Simulation summary

With r²SCAN, we obtain for K2ZrSi2O7 [P21/c] a total magnetic moment per atom of 0.00 μB per atom. Calculations on Ca₂Ge [Fm3̄m, no. 225] with HSE06 with spin-orbit coupling yield a calculated band gap of 0.99 eV. Calculations on Sr₂CuSn₆ [Amm2, no. 38] with r2SCAN+rVV10 yield a mass per unit volume of 6.30 g/cc, a formation energy ΔEcp relative to the most competing phases of 24 meV per atom, an energy of cohesion of 3.60 eV/atom and a total DOS at the Fermi energy of 0.34 per eV per atom. With r²SCAN, we obtain for pyrochlore Lu₂Sn₂O₇ a mass per unit volume of 8.50 g/cc, a formation energy ΔEcp relative to the most competing phases of -18 meV per atom and an energy of cohesion of 5.98 eV/atom. With an optimally tuned hybrid (PBE-based), we obtain for K₂Sb₄S₇ [C2/c, no. 15] a tuned SR EXX fraction of 25.4 % and a spread of the Wannier function used for tuning of 2.12 Å². With the study of doping limits (r2SCAN, against HSE06's band edges), we obtain for RbDy₂Ag₃Te₅ [Cmcm, no. 63] an n-type doping limit below the conduction band minimum of 1.116 eV and a p-type doping limit relative to the valence band maximum of -0.32 eV. With r²SCAN, we obtain for AgPdZr₂F₁₁ [C2/m, no. 12] an average volume per atom of 15.5 A^3/atom. In the lab, it shows a volume of 15.31 Å³/atom (diffraction). With HSE06, we obtain for TmBiTe₃ [R3m, no. 160] (remark: 4f levels left out) a calculated band gap of 1.43 eV.